At the MACE-MPA-0 (machine-learned potential) level, SrAl₂TiO₆ (strontium aluminum titanium oxide) (P3̄m1, no. 164) shows a volume of 11.5 Å³ per atom.
At the bond-order (force field) level, Cd₃SeTe₂ (P3m1, no. 156) (P3m1 atomic arrangement with 17% mixed pairs) shows a volume of 31.8 Å³ per atom.
At the PBE level, B32 CdLi shows a volume of 18.8 Å³ per atom.
At the LDA level, MgHgS2 (P-4m2) shows a volume of 23.5 Å³ per atom.
At the PET-OMAD-S+D3(BJ) (machine-learned potential) level, ordered In₁.₅Ga₀.₅S₃ (R3, no. 146) (-0.75% [112̄0] uniaxial strain) shows a volume of 20.3 Å³ per atom.
At the LDA level, Cd₃Hg₃SeTe₅ (P3m1, no. 156) shows a volume of 32.8 Å³ per atom.
According to RPBE, RuNi₃Si₈ (ruthenium nickel silicide) (Cmmm, no. 65) has a volume of 14.2 Å³ per atom.
According to PBE, BaNCTeCl (P2₁/m, no. 11) ((100) biaxial strain, ε = -2.4%) has a volume of 27.6 Å³ per atom.
At the PBE level, ordered W₀.₅Mo₀.₅O₃ (Cmm2, no. 35) (+0.5% [010] uniaxial strain) shows a volume of 14.4 Å³ per atom.
At the PBEsol level, Pb₂HfRuO₆ (lead hafnium ruthenium oxide) (I4/m, no. 87) ((110) biaxial strain, ε = +2.4%) shows a volume of 13.3 Å³ per atom.
According to PBE, AlYO₃ (aluminum yttrium oxide) (P3m1, no. 156) has a volume of 12.6 Å³ per atom. In the lab, AlYO3 (P63/mmc) shows a volume of 12.34 Å³/atom (diffraction).
According to GFN1-xTB (tight binding), WSSe (P3m1, no. 156) has a volume of 17.9 Å³ per atom.
At the PBEsol level, C7Sn (Cm) shows a volume of 10.3 Å³ per atom.
At the PET-OMat-S (machine-learned potential) level, Fe8Co7Ni (P4/mmm) shows a volume of 11.5 Å³ per atom.
At the PBE level, L10 PdCo (magnetic moments reversed on every other (110) plane) shows a volume of 13.3 Å³ per atom.
At the PBEsol level, ordered Ta₀.₅Nb₀.₅N (P6̄m2, no. 187) ((101̄0) biaxial strain, ε = +1.2%) shows a volume of 10.6 Å³ per atom.